First-principles data

AlBP2 (R3m, no. 160) by PET-OMAD-S (machine-learned potential) → bulk modulus K 104 GPa
C15 RbBi2 by GGA-PBEsol → bulk modulus K 34 GPa
LaSnPb2 (P4/mmm, no. 123) by GGA-PBEsol → bulk modulus K 58 GPa
CuAu-ordered GaAlAs2 (P-4m2) by PET-OMat-S (machine-learned potential) → bulk modulus K 63 GPa
rock-salt ScSb (Fm-3m) by GGA-PBEsol → bulk modulus K 72 GPa; vs experiment: bulk modulus 58 GPa
ordered Sc0.5In0.5N (P3m1, no. 156) by GGA-PBE → bulk modulus K 130 GPa
Li2CuAs (P6_3/mmc, no. 194) by GGA-PBEsol → bulk modulus K 58 GPa
hcp elemental magnesium by GGA-PBE → bulk modulus K 34 GPa; vs experiment: bulk modulus 35.4 GPa (300 K)
ordered Zn0.5Cd0.5S (P-4m2, no. 115) by PET-OMAD-S (machine-learned potential) → bulk modulus K 67 GPa
ScAl2N3 (P3m1), +2% uniaxial strain along [0001] by GGA-PBEsol → bulk modulus K 167 GPa
NaTl-type LiZn (Fd-3m, no. 227) by GGA-PBEsol → bulk modulus K 49 GPa
TaAs2 (I4/mmm) by GGA-PBEsol → bulk modulus K 159 GPa
strontium disilicide (P-3m1, no. 164) by GGA-PBEsol → bulk modulus K 59 GPa; vs experiment: SrSi2 (SrSi2 type, P4332): bulk modulus 50.3 GPa
Ir2RhPt (I4/mmm, no. 139) by GGA-PBEsol → bulk modulus K 340 GPa
Si2P2O (Cmc2_1, no. 36) by PET-OMAD-S (machine-learned potential) → bulk modulus K 32 GPa
LaPd2Pb (P4/mmm, no. 123) by PET-OMAD-S (machine-learned potential) → bulk modulus K 85 GPa
rock-salt yttrium monoselenide by GGA-PBE → bulk modulus K 79 GPa; vs experiment: bulk modulus 82 GPa (powder, high-pressure energy-dispersive XRD)
magnesium germanium nitride (P3m1, no. 156), (0001)-plane biaxial strain: -3% by GGA-PBEsol → bulk modulus K 167 GPa
sodium bismuth disulfide (R-3m, no. 166) by GGA-PBEsol → bulk modulus K 44 GPa
ordered Ti0.5Hf0.5C (P4/mmm, no. 123) by PET-OMat-S (machine-learned potential) → bulk modulus K 233 GPa
B2 ScRu by r²SCAN → bulk modulus K 151 GPa
ordered InSb0.5P0.5 (P-4m2, no. 115) by PET-OMAD-S (machine-learned potential) → bulk modulus K 51 GPa
ordered PbSe0.25S0.75 (Pm-3m, no. 221) by LDA → bulk modulus K 64 GPa
SrCl2 (Pnnm) by PET-OMAD-S (machine-learned potential) → bulk modulus K 29 GPa; vs experiment: SrCl2 (fluorite, Fm-3m): bulk modulus 33.5 GPa (single crystal, 300 K, adiabatic, Hill average from single-crystal elastic constants, ultrasonic pulse)